Calculated properties

Formula, Space group, Case, Theory, Remark, Result, measured
rhombohedral K4ZnP2, R-3m, -, PBEsol, without LO-TO splitting, maximum zone-center phonon frequency (no LO-TO splitting) 412 cm⁻¹, "highest zone-centre phonon 415 cm⁻¹ (powder, far-infrared absorption)"
MgGeN2, R3m, -, PBE, -, formation energy -0.33 eV per atom, -
RuCo2NiSi8, Cmmm, at 7.5 GPa, CHGNet 0.3.0 (machine-learned potential), doubtful: it relaxed to a cell whose proportions differ from the given one's by over 8%, volume per atom 13.0 A^3/atom, -
α-quartz SiO2, P3221, -, PBE, -, theoretical band gap Eg 6.75 eV, "band gap 9.0 eV (quartz, approximate)"
hexagonal lithium peroxide, P63/mmc, +0.8% uniaxial strain along [11-20], PBEsol, -, volume per atom 8.2 A^3/atom, unstrained LiO (P63/mmc): volume 8.47 Å³/atom (diffraction)
Ti3PdSi4, Pm, -, MACE-MPA-0 (machine-learned potential), -, volume per atom 14.8 A^3/atom, -
CrPS4, -, sheet, HSE06, -, highest spin moment of any atom 2.854 μB, -
4H-silicon carbide, -, +3.6% shear strain between [11-20] and [1-100], GFN1-xTB (tight binding), -, energy relative to the unstrained structure 6.250 meV atom⁻¹; shear component of the stress tensor 4.925 GPa, -